Calculated properties

Q: What does SCAN+rVV10 give for ordered In0.6Ga0.4Bi (P4/mmm, #123) (remark: doubtful: it includes the strain energy of another functional's geometry)?
A: The formation energy per atom is 0.1 eV atom⁻¹.

Task: estimate the LDA result for CaFeIrGe2 (I-4m2, #119).
Answer: B0 128 GPa

Q: What does r2SCAN0 give for CsCaBiBr6 (P-31m, #162) (remark: doubtful: it includes the strain energy of another functional's geometry)?
A: The E − E(P312 ordering) is 73.17 meV atom⁻¹.

Q: What does r2SCAN+D3(BJ) give for HfZnGa (P63/mmc, #194)?
A: The formation energy per atom is -0.5 eV atom⁻¹.

Task: estimate the PBEsol result for RuPt8 (I4/mmm, #139).
Answer: reflectivity at 589 nm 77.41 % and index of refraction at 589 nm 2.191

Q: What does PBEsol give for WZ aluminum arsenide?
A: The me* is 0.29 mₑ.
In experiments on AlAs (F-43m), the electron mass is 0.71 m_e (density-of-states, X minimum).

Task: estimate the r2SCAN result for N-niobium pentoxide (C2/m, #12) (-3.6% biaxial (001) strain at constant perpendicular cell length) (remark: doubtful: the cell isn't fully relaxed).
Answer: strain energy 45.57 meV atom⁻¹ and average in-plane stress (tensile positive) -14.32 GPa

Q: What does r2SCAN give for Mn3Ge (Pm-3n, #223) (in the unit cell of Mo3Ge)?
A: The calculated electronic band gap is 0.0 eV.
Measurements on unstrained Mn3Ge (phase not stated) find a band gap of 0 eV (a metal, no gap).

Task: estimate the PBEsol result for Fe4PdAl2 (R-3m) (at 2 GPa).
Answer: cell length a 4.025 Å, unit-cell edge length c 17.95 Å, ρ_calc 7.591 g/cm3, average nearest-neighbor distance ⟨dNN⟩ 2.425 Å and avg. NN distance at the Pd site (8 neighbors) 2.530 Å

Q: What does TM give for krypton (Kr) (Fm-3m, #225) (under an applied pressure of 4.5 GPa)?
A: The me* is 0.38 mₑ.
In experiments on Kr (solid, Fm-3m) at ambient pressure, the electron mass is 0.5 m_e (from Wannier series of methyl iodide impurity, impurity absorption spectra).

Task: estimate the PBEsol result for Fe6BSi2 (P-62m) (+1.5% biaxial strain in the (0001) plane).
Answer: magnetic moment 1.3 μB per atom

Task: estimate the r2SCAN result for HfMo3Ti2N6 (P3m1, #156).
Answer: density of electronic states g(E) within roughly 0.4 eV on either side of the Fermi level 0.416 states/eV per atom

Task: estimate the PET-OMat-S (machine-learned potential) result for Hf2Pt6C (Fm-3m, #225).
Answer: formation energy per atom -0.5 eV atom⁻¹

Task: estimate the PBEsol result for CdMg4S2Se3 (I-4m2) (remark: without LO-TO splitting).
Answer: highest optical phonon frequency at Γ 369 cm-1

Task: estimate the HSE06 result for calcium orthostannate (Ca2SnO4) (Pbam, #55).
Answer: cell volume per atom 13 Å3/atom
As measured, Ca2SnO4 (Pbam) has a volume of 13.02 Å³/atom (diffraction).

Q: What does CHGNet 0.3.0 (machine-learned potential) give for ordered MgTe0.2Se0.8 (Immm, #71) ((100) plane strained biaxially by +2%)?
A: The cell volume per atom is 22 Å3/atom.